Calculated properties

When Cs2KWBrCl5 (I4mm) is calculated with SevenNet-l3i5 (machine-learned potential), the mean atomic volume is 34.1 Å^3/atom.
When Au2Cu3Pd3 (Cmmm, #65) ((001)-plane biaxial strain: -1%) is calculated with DFT-PBEsol, the mean atomic volume is 13.9 Å^3/atom.
When TaHfTeSSe2 (C2/m, #12) ((010)-plane biaxial strain: +0.8%) is calculated with rev-vdW-DF2, the mean atomic volume is 24.5 Å^3/atom.
When Zn3BeSe2Te2 (Pmm2, #25) is calculated with SevenNet-l3i5 (machine-learned potential), the mean atomic volume is 24.9 Å^3/atom.
When Al2GeS (I-42d) (at 2 GPa) is calculated with MACE-MPA-0 (machine-learned potential), the mean atomic volume is 21.7 Å^3/atom.
When Cu2Ni3Ru (P3m1, #156) is calculated with DFT-PBEsol, the mean atomic volume is 11.4 Å^3/atom.
When Ni2CuSn (Fm-3m) (at 4 GPa) is calculated with DFT (r2SCAN), the mean atomic volume is 12.7 Å^3/atom. Experiment gives Ni2CuSn (Fm-3m) at ambient pressure a volume of 13.05 Å³/atom (diffraction).
We ran r²SCAN+rVV10 on CrP2Se6 (R3, #146) and found that its mean atomic volume is 24.3 Å^3/atom.
When ordered MgGa0.5Al1.5O4 (R3m, #160) ((10-10)-plane biaxial strain: +2.4%) is calculated with DFT-PBEsol, the mean atomic volume is 9.9 Å^3/atom.
When SnSc4Se3 (Cmmm, #65) ((010)-plane biaxial strain: -1.5%) is calculated with DFT (r2SCAN), the mean atomic volume is 21.2 Å^3/atom.
When Sr2ErPt4Ga3 (P-4m2) is calculated with DFT-PBEsol, the mean atomic volume is 20.6 Å^3/atom.
We ran DFT-PBEsol on AlY3Mg2 (P-3m1, #164) and found that its mean atomic volume is 25.0 Å^3/atom.
We ran MACE-MPA-0 (machine-learned potential) on AlCuPtSc (F-43m, #216) and found that its mean atomic volume is 15.6 Å^3/atom.
We ran DFT (r2SCAN) on In2AlGaP2As2 (Cmm2) and found that its mean atomic volume is 24.2 Å^3/atom.
When Ca6CrSO7 (F-43m) is calculated with DFT (r2SCAN), the mean atomic volume is 15.1 Å^3/atom.
When PtLi2H6 (Fm-3m, #225) (uniaxial strain ∥ [110]: +1%) is calculated with hybrid DFT (HSE06), the mean atomic volume is 8.3 Å^3/atom.
We ran HSE06+D3(BJ) on C12H8AgN5O3 (C2, #5) (external pressure of 1.5 GPa) and found that its mean atomic volume is 10.1 Å^3/atom. When C12H8AgN5O3 (C2) at ambient pressure is measured, the volume is 11.46 Å³/atom (293 K, diffraction).
We ran DFT (r2SCAN) on NbTaSrBa3O9 (P3m1, #156) ((0001)-plane biaxial strain: +1%) and found that its mean atomic volume is 15.8 Å^3/atom.
We ran HISS on GaAl3P2Sb2 (Amm2) and found that its mean atomic volume is 24.2 Å^3/atom.
We ran HISS on Mo4RuNb (Cmmm, #65) and found that its mean atomic volume is 15.3 Å^3/atom.
When PdIn2Br4Cl2 (I4/mmm) (-1.5% uniaxial strain along [001]) is calculated with SevenNet-0 (machine-learned potential), the mean atomic volume is 29.5 Å^3/atom.
We ran DFT-PBEsol on PdPt2IrSi4 (Pm, #6) ((010)-plane biaxial strain: +1%) and found that its mean atomic volume is 14.7 Å^3/atom.
We ran r²SCAN+rVV10 on HfNb2Pb3O9 (P-3m1, #164) and found that its mean atomic volume is 13.5 Å^3/atom.
When Fe5Co2Pt (R3m) (+1.5% biaxial strain in the (0001) plane) is calculated with hybrid DFT (HSE06), the mean atomic volume is 13.0 Å^3/atom.